Computed values

## CsK3H4 [I4/mmm]
r2SCAN+rVV10 results
calculated electronic band gap: 2.85 eV

## Th2PuSe3 [P-3m1]
r2SCAN+rVV10 results
calculated electronic band gap: 0.00 eV

## YPd2Zn5 [Immm]
DFT-r2SCAN results
calculated electronic band gap: 0.00 eV

## CsS2 [I-42d]
r2SCAN+rVV10 results
calculated electronic band gap: 2.01 eV

## HgGa2TeSe3 [P1]
r2SCAN+rVV10 results
calculated electronic band gap: 1.23 eV

## Zr3Pd4Sb4 [I-42m]
DFT-HSE06 results
calculated electronic band gap: 0.94 eV

## Rb2BaCu2H6 [C2/m]
DFT-HSE06 results
calculated electronic band gap: 2.06 eV

## Ba2AlTiTe5 [Cmc2_1]
r2SCAN+rVV10 results
calculated electronic band gap: 0.73 eV

## MgZn7O8 [Cm]
DFT-HSE06 results
calculated electronic band gap: 2.82 eV

## Sc2SnN [R-3m]
DFT-r2SCAN results
calculated electronic band gap: 0.00 eV

## MgZnSi2P4 [I-4]
GW (G₀W₀@r2SCAN) results
calculated electronic band gap: 2.22 eV

## CsBCl4 [P4_2/nmc]
DFT-HSE06 results
calculated electronic band gap: 6.76 eV

## Na2Mo3Te3O16 [C2]
GW (G₀W₀@r2SCAN) results
calculated electronic band gap: 4.44 eV
experimental value: band gap = 2.95 eV

## MnCoRuSn [F-43m]
DFT-HSE06 results
calculated electronic band gap: 0.00 eV

## RbAuBr2 [R-3m]
DFT-HSE06 results
calculated electronic band gap: 4.48 eV

## Fe2InSnO6 [P1]
DFT-HSE06 results
calculated electronic band gap: 1.31 eV

## Sc4Co3Ga16 [P4/mmm]
DFT-r2SCAN results
calculated electronic band gap: 0.00 eV

## CePdF6 [P-31c]
DFT-HSE06 results
calculated electronic band gap: 2.90 eV

## boralsilite (Al16Si2B6O37)
DFT-HSE06 results
calculated electronic band gap: 6.30 eV

## Rb2ZnPH [P2_1/m]
DFT-HSE06 results
calculated electronic band gap: 2.54 eV

## K4BaGe3O9 [C2]
DFT-r2SCAN results
calculated electronic band gap: 4.07 eV

## C12H10N4O6 [C2/c]
DFT-HSE06 results
calculated electronic band gap: 2.87 eV

## Pb2ZrTiO6 [Cm]
DFT-HSE06 results
calculated electronic band gap: 3.89 eV

## Ba3In2O5Te [P4/mmm]
DFT-HSE06 results
calculated electronic band gap: 0.70 eV

## manganese pyrophosphate [P2_1/c]
DFT-HSE06 results
calculated electronic band gap: 5.14 eV

## CdIn4Sb4Se [R3m]
GW (G₀W₀@HSE06) results
calculated electronic band gap: 0.31 eV

## Mg2Ni2Zn [P4/mbm]
DFT-r2SCAN results
calculated electronic band gap: 0.00 eV

## Cr3Al [Pm-3n]
DFT-HSE06 results
calculated electronic band gap: 0.00 eV

## CsKCrO4 [P21/m]
DFT-HSE06 results
calculated electronic band gap: 4.66 eV

## Na4Sc3AsS8 [R-3m]
DFT-HSE06 results
calculated electronic band gap: 2.66 eV

## RbRuCl6 [Cccm]
DFT-HSE06 results
calculated electronic band gap: 1.81 eV

## KTi(CO3)(PO4) [P2_1]
DFT-HSE06 results
calculated electronic band gap: 4.65 eV